DFT results

Formula; Space group; System; Theory; Volume [Å³/atom]; measured
BeZnGe2P2As2; P1; -; MS-PBEl; 20.1; -
Rh2CuAl3; P4/mmm; -; N12; 13.0; -
ScHf2B6; P6/mmm; -; WC; 9.8; -
Nb6Mo2WPt3; Immm; -; SG4; 16.4; -
RuCo2Al3; P4/mmm; -; MS-PBEl; 12.1; -
ordered Ta0.5Nb0.5WC; Pm; -; DFT-PBEsol; 12.9; -
HfSiC2; Pmc2_1; -3.6% biaxial strain in the (001) plane; DFT-PBEsol; 12.2; -
VCoGe; P6_3/mmc; -1.6% biaxial strain in the (0001) plane; DFT-HSE06; 11.9; -
wurtzite zinc oxide; -; -; DFT-HSE06; 11.9; volume 11.80 Å³/atom (diffraction)
Pb2Sn2HgTe5; Cm; -; DFT-r2SCAN; 33.7; -
Au3Sn4; C2/m; -; WC; 23.8; -
AgMgRhH6; F-43m; -; mBEEF; 8.6; -